We ran hybrid DFT (HSE06) on Li₄Si [P3̄m1] and found that its formation energy from the elements is -0.02 eV per atom.
When calcium thioaluminate [I4̄] is calculated with an optimally tuned hybrid, the calculated band-gap energy is 6.11 eV. In experiments on CaAl2S4 (Fddd), the band gap is 4.83 eV (single crystal, 13 K, optical absorption).
When TlMn2OF5 [I222] is calculated with r2SCAN+U, the formation energy from the elements is -2.40 eV per atom.
When lead manganite [R3] is calculated with r2SCAN+U, the maximum on-site magnetic moment is 2.60 μ_B, the volume magnetization μ_0M is 0.53 T and the lowest energy among non-FM spin configurations, referenced to FM is 6 meV per magnetic atom.
When Hf8B2As2Te5 [R-3m] is calculated with r2SCAN+rVV10, the crystal density is 10.23 g/cm³, the E_coh per atom is 5.89 eV per atom and the DOS at E_F is 0.424 per eV per atom.
When NaAgS [C2/m] is calculated with DFT (r2SCAN), the crystal density is 3.88 g/cm³ and the E_coh per atom is 3.04 eV per atom.
We ran r2SCAN+D4 on Si₂H₆S [P4₂nm] and found that its calculated direct band gap is 4.94 eV.
When ThNiGe [P6₃mc] is calculated with DFT-PBE, the formation energy from the elements is -0.78 eV per atom.